In experiments on BAs (F-43m), the volume is 13.63 Å³/atom (diffraction). With DFT-PBEsol, we obtain for wurtzite boron arsenide a volume of 13.5 Å³ per atom.